Computed values

Task: estimate the r2SCAN+U result for CrF$_{3}$ (Cmcm, orthorhombic).
Answer: atomic volume 13.8 Å³ per atom

Q: What does r²SCAN give for ScInS2 (R-3m)?
A: The atomic volume is 22.7 Å³ per atom.

Task: estimate the r²SCAN result for CaAlNbO$_{5}$ (Cc, monoclinic).
Answer: atomic volume 12.6 Å³ per atom

Q: What does r²SCAN give for HfZrO4 (P21)?
A: The atomic volume is 11.3 Å³ per atom.

Task: estimate the r²SCAN result for Si$_{11}$As$_{4}$ (C2/m, monoclinic).
Answer: atomic volume 21.9 Å³ per atom

Task: estimate the r2SCAN+U result for K2NiO2 (Pa-3).
Answer: atomic volume 23.6 Å³ per atom
Experimentally, K2NiO2 (I4/mmm) has a volume of 20.06 Å³/atom (diffraction).

Q: What does HSE06+D3 give for NiCl$_{2}$ (P$\bar{3}$m1, trigonal)?
A: The atomic volume is 19.5 Å³ per atom.
Experimentally, NiCl2 (R-3m) has a volume of 20.31 Å³/atom (diffraction).

Task: estimate the r2SCAN+rVV10 result for AlSeBr (R3m, rhombohedral).
Answer: atomic volume 27.2 Å³ per atom

Q: What does r²SCAN give for CoNi$_{3}$Si$_{8}$ (I4/mmm, tetragonal)?
A: The atomic volume is 12.7 Å³ per atom.

Task: estimate the HSE06+D3 result for Mg$_{3}$VS$_{4}$ (Pm$\bar{3}$m, cubic).
Answer: atomic volume 16.4 Å³ per atom

Task: estimate the r²SCAN result for CaMg$_{4}$O$_{5}$ (R$\bar{3}$m, rhombohedral).
Answer: atomic volume 10.1 Å³ per atom

Q: What does r²SCAN give for La4AsS3 (I4/mmm)?
A: The atomic volume is 26.6 Å³ per atom.

Task: estimate the r2SCAN+U result for CaLaTiWO$_{6}$ (Pc, monoclinic).
Answer: atomic volume 12.3 Å³ per atom

Task: estimate the r²SCAN result for TiRh$_{2}$Pt$_{5}$BeSi (I4mm, tetragonal).
Answer: atomic volume 14.4 Å³ per atom

Task: estimate the r2SCAN+U result for CuZnVO$_{4}$ (R$\bar{3}$, rhombohedral).
Answer: atomic volume 13.4 Å³ per atom

Q: What does PBEsol give for Zn$_{4}$B$_{6}$O$_{13}$ (I$\bar{4}$3m, cubic)?
A: The atomic volume is 9.0 Å³ per atom.
In experiments on Zn4B6O13 (I-43m), the volume is 9.08 Å³/atom (300 K, diffraction).

Task: estimate the r²SCAN result for W2Be2C3 (P63/mmc).
Answer: atomic volume 8.7 Å³ per atom

Task: estimate the r2SCAN+rVV10 result for SiOSe (I2$_{1}$2$_{1}$2$_{1}$, orthorhombic).
Answer: atomic volume 20.2 Å³ per atom

Task: estimate the r2SCAN+rVV10 result for CdZn$_{3}$Sb$_{8}$ (P2$_{1}$, monoclinic).
Answer: atomic volume 31.8 Å³ per atom

Task: estimate the r²SCAN result for Fe$_{2}$Co$_{7}$Al$_{2}$B$_{8}$ (I$\bar{4}$m2, tetragonal).
Answer: atomic volume 8.4 Å³ per atom

Q: What does r2SCAN+rVV10 give for MgNiSn (F$\bar{4}$3m, cubic)?
A: The atomic volume is 18.4 Å³ per atom.

Q: What does r²SCAN give for Fe$_{2}$Co$_{3}$Al (P$\bar{3}$m1, trigonal)?
A: The atomic volume is 11.4 Å³ per atom.

Task: estimate the r²SCAN result for KUS$_{3}$ (Cmcm, orthorhombic).
Answer: atomic volume 26.9 Å³ per atom

Q: What does r²SCAN give for KNaHCl (R3m)?
A: The atomic volume is 22.6 Å³ per atom.

Q: What does r²SCAN give for Ti$_{3}$O$_{2}$N$_{2}$ (Cmmm, orthorhombic)?
A: The atomic volume is 10.3 Å³ per atom.

Q: What does r2SCAN+U give for LiMg$_{2}$Ni$_{4}$AlO$_{8}$ (I4/mmm, tetragonal)?
A: The atomic volume is 8.9 Å³ per atom.

Q: What does r2SCANh give for Ba2Ti2NF9 (P-1)?
A: The atomic volume is 14.6 Å³ per atom.

Q: What does r2SCAN+rVV10 give for CdBi$_{4}$ (R$\bar{3}$m, rhombohedral)?
A: The atomic volume is 32.1 Å³ per atom.

Q: What does r²SCAN give for Cd$_{5}$Te$_{4}$S (R3m, rhombohedral)?
A: The atomic volume is 33.1 Å³ per atom.

Task: estimate the r²SCAN result for La3MnON4 (I4/mcm).
Answer: atomic volume 14.6 Å³ per atom

Task: estimate the r²SCAN result for Zr$_{6}$ReOs$_{2}$ (I4/mcm, tetragonal).
Answer: atomic volume 20.6 Å³ per atom

Q: What does r²SCAN give for cubic LaOF (F$\bar{4}$3m, cubic)?
A: The atomic volume is 15.8 Å³ per atom.
In the lab, LaOF (R-3m) shows a volume of 15.96 Å³/atom (diffraction).